Simulation summary

## InLaOSe2 (101) in #129, 7.8 Å film
HSE results
surface energy: 0.41 J/m2

## Hf2PtS3Se3, Bi_Se center (site 1 of 3) in a sheet, 1 in 9
DFT-LDA results
remark: doubtful
work function: 5.22 eV

## alpha-Cl3Tc
r2SCAN+D3(BJ) results
lattice constant a: 10.16 Å
lattice constant c: 20.47 Å
experiment: a = 10.104, c = 20.12 Å (140 K, diffraction)

## hexagonal OZr in #189, Pt_Zr center (3-fold site), 11.1% Pt
r2SCAN+SOC results
density of states within about 0.4 eV of the Fermi level: 0.214 states/eV per atom

## AlSnV6 in #200, Ga_Al center, 1 in 4
GGA-PBEsol results
substitution energy: -0.21 eV

## Mg3MoN3 (001) in #63, 4.4 Å film
HSE results
electron affinity: 2.60 eV

## AlFe5Mn2 (100) in #139, 5.8 Å film
HSE results
net magnetic moment: 2.64 μB/atom

## H4K2Pt (100) in #136, 5.6 Å film
HSE results
surface energy: 0.21 J/m2

## hexagonal AlGdPd
PET-OMat-S (machine-learned potential) results
volume: 20.6 Å³/atom

## C3CaMg in #31
GGA-PBEsol results
volume: 14.4 Å³/atom

## Mo4NbW (010) in #35, 11.2 Å film
HSE results
computed band gap: 0.00 eV

## Hf2ZrNbN4 in R-3m
PET-OMat-S (machine-learned potential) results
remark: without LO-TO splitting
highest zone-center phonon frequency: 535 cm-1